Calculated properties

When NaAsSe2 (Cc) is calculated with r²SCAN, the mean atomic volume is 26.8 Å^3/atom. Measurements on NaAsSe2 (Pc) find a volume of 25.47 Å³/atom (100 K, diffraction).